Calculated properties

r2SCAN predicts that orthorhombic ordered AlAs0.5Sb0.5 (C222, #21) has a computed largest eigenvalue gap in the neighborhood of the Fermi level of 1.460 eV and a computed ε(lowest unoccupied) − ε(highest occupied) of 1.460 eV. Experiment gives undoped NbYO4 (monoclinic fergusonite, C2/c) a band gap of 4.55 eV (powder, UV-vis diffuse reflectance). r2SCAN predicts that tungsten at the niobium position in monoclinic NbYO4 (P2/c, #13) (1 in every 4 substituted) has a computed largest eigenvalue gap in the neighborhood of the Fermi level of 3.052 eV and a computed ε(lowest unoccupied) − ε(highest occupied) of 0.486 eV. HSE06@PBE gives tungsten at the molybdenum position in rhombohedral MoHfLi2O6 (R3, #146) (1 in every 4 substituted) a computed largest eigenvalue gap in the neighborhood of the Fermi level of 4.340 eV and a computed ε(lowest unoccupied) − ε(highest occupied) of 4.340 eV. PBEsol gives chlorine at the oxygen position (next to 3 Sc) in rhombohedral CdScInO4 (R3m, #160) (1 in every 16 substituted) (remark: doubtful: the moment doesn't fit the electron count, so bands are partly filled on this k-mesh) a computed largest eigenvalue gap in the neighborhood of the Fermi level of 1.188 eV and a computed ε(lowest unoccupied) − ε(highest occupied) of 0.000 eV. PBE gives cubic NbBiK2O6 (Fm-3m, #225) (remark: doubtful) a computed largest eigenvalue gap in the neighborhood of the Fermi level of 1.024 eV. r²SCAN+D3(BJ) gives trigonal SnTiS2Se2 (P3m1, #156) a computed largest eigenvalue gap in the neighborhood of the Fermi level of 0.415 eV and a computed ε(lowest unoccupied) − ε(highest occupied) of 0.415 eV. PBE0@PBE predicts that trigonal Cd3S2Se (P3m1, #156) has a computed largest eigenvalue gap in the neighborhood of the Fermi level of 2.375 eV and a computed ε(lowest unoccupied) − ε(highest occupied) of 2.375 eV. LDA predicts that Na substituting for Li in antifluorite Li2S (Fm-3m) (1 in 32) has a computed largest eigenvalue gap in the neighborhood of the Fermi level of 3.294 eV and a computed ε(lowest unoccupied) − ε(highest occupied) of 3.294 eV. HSE06@PBE predicts that hexagonal ordered W0.75Mo0.25Se2 (P-6m2, #187) has a computed largest eigenvalue gap in the neighborhood of the Fermi level of 1.238 eV and a computed ε(lowest unoccupied) − ε(highest occupied) of 1.238 eV. HSEsol gives neutral antisite aluminum on the gallium sublattice in tetragonal Ga2AlAs3 (I-4m2, #119) (54-site supercell) a computed largest eigenvalue gap in the neighborhood of the Fermi level of 1.512 eV and a computed ε(lowest unoccupied) − ε(highest occupied) of 1.512 eV. In the lab, undoped SnCdO3 (perovskite) shows a band gap of 3.0 eV. PBE0@PBE gives a neutral oxygen vacancy defect (next to 1 Cd and 2 Sn) in monoclinic SnCdO3 (C2/m, #12) (30-site supercell) a computed largest eigenvalue gap in the neighborhood of the Fermi level of 2.356 eV and a computed ε(lowest unoccupied) − ε(highest occupied) of 2.356 eV. In the lab, undoped HfO2 (phase not stated) shows a band gap of 5.5 eV. PBEsol gives a neutral Hf interstitial in HfO2 (P42/nmc) (under -3% of biaxial strain in the (001) plane, 24-atom cell) a computed largest eigenvalue gap in the neighborhood of the Fermi level of 1.734 eV and a computed ε(lowest unoccupied) − ε(highest occupied) of 0.891 eV. LDA gives trigonal SnHfS4 (P-3m1, #164) a computed largest eigenvalue gap in the neighborhood of the Fermi level of 0.879 eV and a computed ε(lowest unoccupied) − ε(highest occupied) of 0.879 eV. r2SCAN gives aluminum at the zinc position (next to 4 S) in tetragonal ordered ZnS0.5Se0.5 (P-4m2, #115) (1 in every 16 substituted) a computed largest eigenvalue gap in the neighborhood of the Fermi level of 2.103 eV and a computed ε(lowest unoccupied) − ε(highest occupied) of 0.000 eV. HSE06@PBE predicts that cubic perovskite CsCaCl3 (Pm-3m) has a computed largest eigenvalue gap in the neighborhood of the Fermi level of 7.095 eV and a computed ε(lowest unoccupied) − ε(highest occupied) of 7.095 eV. PBEsol predicts that an ultrathin sheet of ordered GaTe0.5Se0.25S0.25 has a computed largest eigenvalue gap in the neighborhood of the Fermi level of 1.516 eV and a computed ε(lowest unoccupied) − ε(highest occupied) of 1.516 eV. HSE06 predicts that Ga7Te10 (R32) has a computed largest eigenvalue gap in the neighborhood of the Fermi level of 1.672 eV and a computed ε(lowest unoccupied) − ε(highest occupied) of 1.672 eV. HSE06 gives a neutral interstitial oxygen atom in trigonal ordered Sc0.5In0.5N (P3m1, #156) (36-site supercell) a computed largest eigenvalue gap in the neighborhood of the Fermi level of 2.460 eV and a computed ε(lowest unoccupied) − ε(highest occupied) of 2.460 eV. optB88-vdW predicts that scandium at the lutetium position in half-Heusler NiLuSb (F-43m, #216) (1 in every 8 substituted) has a computed largest eigenvalue gap in the neighborhood of the Fermi level of 0.291 eV and a computed ε(lowest unoccupied) − ε(highest occupied) of 0.291 eV. HSE06 predicts that a neutral sulfur vacancy defect in trigonal ordered GaSe0.75S0.25 (P3m1, #156) (32-site supercell) (remark: doubtful) has a computed largest eigenvalue gap in the neighborhood of the Fermi level of 0.815 eV. HSE06@PBE gives a neutral selenium vacancy defect in monoclinic CaSeS (Cc, #9) (24-site supercell) a computed largest eigenvalue gap in the neighborhood of the Fermi level of 1.690 eV and a computed ε(lowest unoccupied) − ε(highest occupied) of 1.690 eV. HSE03 predicts that neutral antisite sulfur on the selenium sublattice in orthorhombic ordered CdS0.5Se0.5 (Pmn2_1, #31) (32-site supercell) has a computed largest eigenvalue gap in the neighborhood of the Fermi level of 1.762 eV and a computed ε(lowest unoccupied) − ε(highest occupied) of 1.762 eV. rSCAN gives a neutral barium vacancy defect in orthorhombic SnTiBa2O6 (Amm2, #38) (30-site supercell) a computed largest eigenvalue gap in the neighborhood of the Fermi level of 2.502 eV and a computed ε(lowest unoccupied) − ε(highest occupied) of 0.000 eV. HSE06@PBE predicts that MgZnSnGeO6 (R3) has a computed largest eigenvalue gap in the neighborhood of the Fermi level of 4.145 eV and a computed ε(lowest unoccupied) − ε(highest occupied) of 4.145 eV.